rev-vdW-DF2 predicts that GeBi$_{2}$Se$_{4}$ (space group R3m) has an enthalpy of formation of -0.32 eV per atom.
GGA-PBEsol predicts that Ti$_{5}$NbC$_{3}$N$_{3}$ (space group Cm) has an enthalpy of formation of -1.38 eV per atom.
GGA-PBE gives CoB (space group Pnma) (remark: doubtful: it includes the strain energy of another functional's geometry) an enthalpy of formation of -0.38 eV per atom.
r²SCAN predicts that Ta$_{2}$Si (space group I4/mcm) (remark: doubtful: it includes the strain energy of another functional's geometry) has an enthalpy of formation of -0.60 eV per atom. Measurements on it find a formation enthalpy of -125.5 kJ/mol (298 K).
LDA predicts that SnF$_{4}$ (space group I4/mmm) (remark: doubtful: it includes the strain energy of another functional's geometry) has an enthalpy of formation of -2.60 eV per atom. When it is measured, the formation enthalpy is -1188 kJ/mol (298.15 K).
GGA-PBEsol predicts that FeCo$_{2}$Ni$_{3}$ (space group C2/m) has an enthalpy of formation of 0.00 eV per atom.
LDA predicts that MgSiTe3 (space group R3m) (remark: doubtful: it includes the strain energy of another functional's geometry) has an enthalpy of formation of -0.17 eV per atom.
r2SCAN+rVV10 gives a nanosheet of BN (space group P-6m2) (1 layer) an enthalpy of formation of -1.39 eV per atom.
WC predicts that MgZnCd2O4 (space group Pm) has an enthalpy of formation of -1.57 eV per atom.
PBE+D3(BJ) predicts that a nanosheet of WV$_{2}$MoO$_{10}$ (space group P-4) (1 layer) has an enthalpy of formation of -2.02 eV per atom.
MACE-MPA-0 (machine-learned potential) predicts that GaN has an enthalpy of formation of -0.54 eV per atom. As measured, it has a formation enthalpy of -37.7 kcal/mol (N2 equilibrium pressure).
r²SCAN gives CoAl2 (space group P-3m1) (remark: doubtful: it includes the strain energy of another functional's geometry) an enthalpy of formation of -0.18 eV per atom.
LDA gives KPb$_{2}$ (space group Fd-3m) an enthalpy of formation of -0.22 eV per atom.
SCAN predicts that Rb₂AgInCl₆ double perovskite (remark: doubtful: it includes the strain energy of another functional's geometry) has an enthalpy of formation of -1.61 eV per atom.
GGA-PBE gives AgHg$_{3}$Li$_{12}$ (space group Pm-3m) an enthalpy of formation of -0.26 eV per atom.
LDA predicts that m-HfO$_{2}$ (remark: doubtful: it includes the strain energy of another functional's geometry) has an enthalpy of formation of -3.90 eV per atom. In experiments on it, the formation enthalpy is -1144.7 kJ/mol (monoclinic, 298 K).
GGA-PBEsol gives chalcopyrite LiGaTe$_{2}$ an enthalpy of formation of -0.58 eV per atom.
PBE+D3(BJ) gives HgZnTe$_{2}$ (space group R3m) (remark: doubtful: it includes the strain energy of another functional's geometry) an enthalpy of formation of -0.20 eV per atom.
r²SCAN gives Be$_{2}$ZnF$_{6}$ (space group C222) an enthalpy of formation of -3.13 eV per atom.
GGA-PBE predicts that gamma-CuCl has an enthalpy of formation of -0.42 eV per atom. Experimentally, it has a formation enthalpy of -0.7048 eV/atom (cubic, 298 K).
GGA-PBE predicts that CsRbLi4I6 (space group C2/m) has an enthalpy of formation of -1.41 eV per atom.
GGA-PBE predicts that CaAgNiP$_{2}$ (space group I-4m2) (remark: doubtful: it includes the strain energy of another functional's geometry) has an enthalpy of formation of -0.52 eV per atom.
r²SCAN predicts that V$_{2}$AlC MAX phase (remark: doubtful: it includes the strain energy of another functional's geometry) has an enthalpy of formation of -0.60 eV per atom. In the lab, it shows a formation enthalpy of -0.4879 eV/atom (298 K, from measured equilibrium temperature).
PET-OMat-S (machine-learned potential) predicts that Ag$_{3}$LiS$_{2}$ (space group Ibam) has an enthalpy of formation of -0.42 eV per atom.
GGA-PBEsol gives Ga$_{4}$AlAs$_{5}$ (space group Imm2) an enthalpy of formation of -0.33 eV per atom.
GGA-PBEsol gives ScVTa$_{2}$O$_{8}$ (space group Imm2) an enthalpy of formation of -2.90 eV per atom.
PBE+D3(BJ) predicts that Na$_{2}$InAgH$_{4}$O$_{4}$ (space group I-42m) (remark: doubtful: it includes the strain energy of another functional's geometry) has an enthalpy of formation of -0.96 eV per atom.
SevenNet-l3i5+D3(BJ) (machine-learned potential) gives InSiGeNbO8 (space group I-4m2) an enthalpy of formation of -2.14 eV per atom.
PBE+D3 predicts that Bi₂SSeTe (space group R3m) (remark: doubtful: it includes the strain energy of another functional's geometry) has an enthalpy of formation of -0.36 eV per atom.
LDA gives GaAlO$_{3}$ (space group R-3) (remark: doubtful: it includes the strain energy of another functional's geometry) an enthalpy of formation of -2.85 eV per atom.
optB88-vdW gives cotunnite-type SrH$_{2}$ (space group Pnma) (remark: doubtful: it includes the strain energy of another functional's geometry) an enthalpy of formation of -0.68 eV per atom. In the lab, it shows a formation enthalpy of -177 kJ/mol (α, PbCl2 type, 298 K).
MACE-MPA-0 (machine-learned potential) predicts that a nanosheet of WMoTe$_{4}$ (space group Cm) (1 layer) (remark: doubtful: it includes the strain energy of another functional's geometry) has an enthalpy of formation of -0.20 eV per atom.